Simulation summary

Compound; Symmetry; Theory; ε_s; expt.
Sr2BaO3; Immm, #71; r2SCAN meta-GGA; 28.4; -
Ca3Ga3TaSi2O14; P321; HSE06 hybrid DFT; 26.6; static permittivity = 17.5 (in the basal plane, impedance)
LuScAl2O6; Pmn21; HSE06 hybrid DFT; 17.3; -
yttrium hafnate (Y2Hf2O7); Ama2, #40; HSE06 hybrid DFT; 21.6; -
HfMgSm2O6; P2_1/c, #14; r2SCAN meta-GGA; 20.5; -
NdBO3; Pnma; r2SCAN meta-GGA; 13.5; static permittivity = 11 (ceramic, at microwave frequency)
MgAl2O4 spinel; Fd-3m; HSE06 hybrid DFT; 8.0; static permittivity = 8 (spinel, 298 K, at 1 MHz)
Ga3ScO6; Pna2_1, #33; PBE0; 15.4; -
Al4MgCaO8; P2_1/m, #11; HSE06 hybrid DFT; 13.8; -
rutile germanium(IV) oxide; -; r2SCAN meta-GGA; 13.0; static permittivity = 14.5 (single crystal, in the basal plane, infrared reflectance)
pyrochlore yttrium zirconate; -; r2SCAN meta-GGA; 40.5; -
TaMg2YO6; Pc, #7; r2SCAN meta-GGA; 25.6; -
AlScLu2O6; P2_1/c, #14; HSE06 hybrid DFT; 19.1; -
Pb4ZnBeSi4O14; P-4; r2SCAN meta-GGA; 17.4; -
La2O6Se; C2/c, #15; HSE06 hybrid DFT; 14.9; -
Pb2ZnSi2O7; P-421m; r2SCAN meta-GGA; 17.2; -
CeTh7O16; C2/m; r2SCAN meta-GGA; 22.1; -
WLa2O6; P2_12_12_1, #19; HSE06 hybrid DFT; 21.0; -
ThZr2O6; C2/m; HSE06 hybrid DFT; 18.2; -
MgSi2O5; Pbcn, #60; r2SCAN meta-GGA; 5.7; -
Zr(TeO3)2; P41212; r2SCAN meta-GGA; 16.0; -
Cd14GeTe16; Pmm2; r2SCAN+rVV10; 11.5; -
GaScO3; P6_3cm, #185; r2SCAN meta-GGA; 14.8; -
Ca5Al6V4O24; I4122; HSE06 hybrid DFT; 10.6; -